Simulation summary

When BAsO4 (I-4) is measured, the volume is 11.26 Å³/atom (diffraction).
Q: What does PET-OMat-S (machine-learned potential) give for cristobalite-type BAsO4?
A: The volume per atom is 12.0 Å3/atom.

Measurements on Ti2Sn (P63/mmc) find a volume of 17.81 Å³/atom (diffraction).
Q: What does PET-OMAD-S (machine-learned potential) give for Ti2Sn (space group P6_3/mmc, no. 194)?
A: The volume per atom is 17.7 Å3/atom.

Experiment gives PbTiO3 (P4mm) a volume of 12.62 Å³/atom (298 K, diffraction).
Task: estimate the DFT-PBEsol result for tetragonal PbTiO3.
Answer: volume per atom 12.7 Å3/atom

Q: What does DFT-r2SCAN give for TiNb2CN2 (space group P-6m2, no. 187)?
A: The volume per atom is 10.7 Å3/atom.